Simulation summary

formula & space group & system & functional & remark & result & measured \\
\hline
BaGeF6 (barium hexafluorogermanate) & Fm-3m & on the lattice of BaSnF6 & HSE06 hybrid DFT & - & computed band gap E$_g$ 8.2 eV & - \\
GaAlN$_2$ & P4/mmm & +1.5% [100] uniaxial strain & r2SCAN meta-GGA & - & atomic volume 9 A^3/atom & - \\
HgInPTe & R3m & (10$\bar{1}$0) biaxial strain, ε$_∥$ = +3%, ε$_⊥$ = 0 & PET-MAD-S 1.6 (machine-learned potential) & - & strain energy per atom 20.21 meV/atom; average of the two in-plane principal stresses (tension taken as positive) 3.351 GPa & - \\
WPd2 & Immm & +3% biaxial strain in the (001) plane, other dimensions held & HSEsol & - & computed band gap E$_g$ 0.0 eV & - \\
MgCdSTe & P3m1 & - & HSEsol & without LO-TO splitting & highest phonon wavenumber at q = 0 (without LO–TO splitting) 353 1/cm & - \\
Ti$_3$CuAl$_2$ & Pm & - & DFT (PBEsol) & - & polycrystalline longitudinal sound velocity 6.274 km s⁻¹; shear sound speed (polycrystalline) 3.261 km s⁻¹; elastic Debye temperature θ$_D$ 437.6 K & - \\
BaAl$_2$C$_2$ & P$\bar{3}$m1 & - & r2SCAN+D3(BJ) & - & DOS near E$_F$ (about ±0.2 eV) 0.200 states/eV per atom & - \\
Sc$_4$Zn$_3$Mg & R$\bar{3}$m & constrained to the Sc$_4$Zn$_3$Al lattice & r2SCAN meta-GGA & - & room-temperature resistivity 33 μΩ·cm & - \\
BaPdP & P6$_3$/mmc & - & DFT (PBEsol) & - & lowest Γ-point phonon frequency excluding acoustic modes (imaginary reported as negative) 65.17 1/cm; phonon-induced electrical resistivity parallel to the basal plane at room temperature 24.77 μΩ·cm; electron-phonon coupling strength λ 0.550; electron mean free path λ (300 K) 4.703 nm & - \\
Ga$_2$AlBN$_4$ & R3m & - & r2SCAN+SOC & - & electron band mass 0.27 m0 & - \\
Mo3S3Se2Te & Cm & - & MACE-MPA-0+D3(BJ) (machine-learned potential) & - & atomic volume 20 A^3/atom & - \\
antiferroelectric potassium cyanide & - & - & MACE-MPA-0 (machine-learned potential) & doubtful: it relaxed to a cell whose proportions differ from the given one's by over 8% & ΔH$_f$ -0.3 eV atom⁻¹ & KCN (Fm-3m): formation enthalpy -113 kJ/mol (298 K) \\
WIr2 & Cmcm & - & DFT (PBEsol) & - & atomic volume 14 A^3/atom & - \\
BaSrZnMoO$_6$ & F$\bar{4}$3m & - & HSE06 hybrid DFT & - & computed minimum direct band gap 3.787 eV & - \\
Sn$_3$SiGe$_4$ & Amm2 & - & TM & - & DOS near E$_F$ (about ±0.2 eV) 0.070 states/eV per atom & - \\
LaCuAl$_3$ & I4mm & - & SOGGA & - & (ρλ)_c 23.73 10⁻¹⁶ Ω m² & - \\
Ba$_2$ZnCuP$_2$ & P$\bar{6}$m2 & - & r2SCAN meta-GGA & - & ρ 5.370 g cm⁻³; mean distance to the closest neighbouring atom 2.696 angstrom; lattice parameter a 4.146 angstrom; cell parameter along the c axis 9.669 angstrom; Zn-site bond length averaged over the 3 nearest neighbours 2.394 angstrom & - \\
TaZrCrMo$_3$ & R3m & - & MS-PBEl & doubtful: the average over energy may be far from the value at the Fermi level itself, and can even change the other way & DOS near E$_F$ (about ±0.2 eV) 0.610 states/eV per atom & - \\
LuIn$_3$C$_6$N$_{12}$ & R3 & - & HSE06 hybrid DFT & - & electron band mass 0.85 m0 & - \\
calcium fluoride (CaF$_2$) & Fm$\bar{3}$m & sheared by +1.12% between the [001] and [110] axes & r2SCAN meta-GGA & without LO-TO splitting & highest phonon wavenumber at q = 0 (without LO–TO splitting) 329 1/cm & unstrained CaF2 (fluorite, Fm-3m): highest zone-centre phonon 323 cm⁻¹ (single crystal, 300 K, Raman spectroscopy) \\
MgZrIrIn & F$\bar{4}$3m & - & DFT-LDA & - & mean long-wavelength refractive index 4.482; birefringence (n$_e$ − n$_o$) 0.000 & - \\
BaAgAl$_6$ & P4/mmm & - & DFT (PBEsol) & - & DOS near E$_F$ (about ±0.2 eV) 0.291 states/eV per atom; VRH shear modulus G 34.28 GPa; Young's modulus E in the Hill approximation 87.38 GPa; elastic stiffness c11 108.8 GPa; elastic stiffness c12 24.56 GPa; elastic stiffness c13 49.36 GPa & - \\
MnGaSi & I4/mmm & (001) biaxial strain, ε$_∥$ = +2%, ε$_⊥$ = 0 & DFT (PBEsol) & - & lowest Γ-point phonon frequency excluding acoustic modes (imaginary reported as negative) 78.47 1/cm & - \\
NbTaV & Imma & +1.5% shear strain between [100] and [001] & HSE06 hybrid DFT & - & lowest Γ-point phonon frequency excluding acoustic modes (imaginary reported as negative) 102.5 1/cm & - \\